Ti3Nb3C4 (space group P-3m1) (at 2.5 GPa) was studied in PBEsol, where its calculated energy gap equals 0.00 eV.

Within r²SCAN, bixbyite indium(III) oxide is found to have a calculated energy gap of 1.65 eV. In experiments on In2O3 (Ia-3), the band gap is 2.6 eV (cubic, indirect, forbidden).

Within r²SCAN, mercury lead oxide (HgPbO₃) (space group R32) ((0001) in-plane biaxial strain of +2%) is found to have a calculated energy gap of 0.00 eV.

Within GW (G₀W₀@PBE), wurtzite ZnTe (space group P63mc) is found to have a calculated energy gap of 2.34 eV. Experimentally, ZnTe (P63mc) has a band gap of 2.3 eV (nanostructure, micro-photoluminescence of single nanowires at room temperature).

Within RPBE+D3(BJ), AlBNP (space group P-6m2) ((0001) in-plane biaxial strain of +0.75%) is found to have a calculated energy gap of 0.51 eV.

In₃GaSbAs₃ (space group Pm) was studied in HSEsol (remark: doubtful: the step to a band edge, which was taken from another method's bands, may not hold here), where its calculated energy gap equals 0.00 eV.

CsLiMoO₄ (lithium cesium molybdate) (space group Cm) was studied in PBE, where its calculated energy gap equals 3.73 eV. In the lab, CsLiMoO4 (F-43m) shows an optical gap of 4.2 eV (single crystal, optical absorption edge).

Within PBEsol, lanthanum lutetium scandium oxide (La₄LuSc₃O₁₂) (space group P-1) is found to have a calculated energy gap of 3.79 eV.

lead hafnium zirconium oxide (Pb₂HfZrO₆) (space group R3m) was studied in PBE0 (remark: doubtful: the step to a band edge, which was taken from another method's bands, may not hold here), where its calculated energy gap equals 5.14 eV.

Within HSE06@PBE, CsNbF6 (space group R-3) (-1.5% uniaxial strain along [0001], other dimensions held) is found to have a calculated energy gap of 8.26 eV.

K2ZnC2O6 (space group R-3m) was studied in HSE06, where its calculated energy gap equals 4.90 eV.

Within PBEsol, cadmium manganese telluride (CdMn₃Te₄) (space group P-3m1) (nonmagnetic calculation) is found to have a calculated energy gap of 0.00 eV.